Simulation summary

Ti2VMoC4 (titanium vanadium molybdenum carbide) in R3m by SevenNet-l3i5 (machine-learned potential) -> second-order elastic constant C44 44.69 GPa, Hill-averaged Poisson ratio 0.357, vL (polycrystal) 7.988 km/s, speed of sound (shear waves, polycrystal) 3.767 km/s, Debye temperature derived from elastic moduli 586.8 K
intermetallic Zr2TaRu6In3 in Cmmm by DFT (PBEsol) -> computed Eg 0.00 eV
B2NP in P3m1, ε_biax = +2% in the (10-10) plane by optB88-vdW -> V/N 9.4 A^3/atom
Sn2S3 (tin sulfide) in C2/m by r2SCAN+rVV10 -> length of lattice vector a 6.671 Å, b-axis lattice constant 3.849 Å, unit cell dimension c 9.258 Å, mass per unit volume 4.801 g/cm3, mean nearest-neighbour distance 2.644 Å, S–neighbour distance averaged over the 3 closest atoms 2.670 Å [measured: Sn2S3 (ottemannite, Pnma): density = 4.87 g/cm³ (synthetic)]
chalcopyrite AgGaS2 in I-42d, -1.5% axial strain in the [001] direction by DFT (PBEsol) (remark: without LO-TO splitting) -> highest-frequency Γ mode without LO–TO splitting 355 cm⁻¹ [measured: unstrained AgGaS2 (I-42d): highest zone-centre phonon = 368.3 cm⁻¹ (E(TO) mode)]
Na2RaSnSe4 (sodium radium tin selenide) in I-42m by PBEsol+SOC (remark: doubtful: it includes the strain energy of another functional's geometry) -> ΔHf -1.08 eV per atom
ordered Cs0.5Rb0.5O in C222_1 by r2SCAN+D3(BJ)-ATM -> εs 7.2
intermetallic Sc3AgGa2 in P4/mmm by optPBE-vdW -> V/N 19.4 A^3/atom
intermetallic HfPd2Cu in P4/mmm by PET-OMAD-S (machine-learned potential) (remark: without LO-TO splitting) -> highest-frequency Γ mode without LO–TO splitting 194 cm⁻¹
intermetallic SrAu5 in F-43m by DFT (PBEsol) -> ΔHf -0.41 eV per atom
intermetallic SrMgAgSn2 in I-4m2, +3% axial strain in the [001] direction by HSE06 hybrid DFT -> lowest Γ-point phonon frequency excluding acoustic modes (imaginary reported as negative) 48.47 cm⁻¹
BaLiCuSi (barium lithium copper silicide) in R3m by DFT (PBEsol) -> bulk resistivity × MFP, directional mean 22.10 10⁻¹⁶ Ω m², ab-plane ρ × λ 18.12 10⁻¹⁶ Ω m², c-axis resistivity scaling figure of merit (ρ0λ) 39.41 10⁻¹⁶ Ω m², Hill-averaged Poisson ratio 0.283, vL (polycrystal) 4.091 km/s, speed of sound (shear waves, polycrystal) 2.249 km/s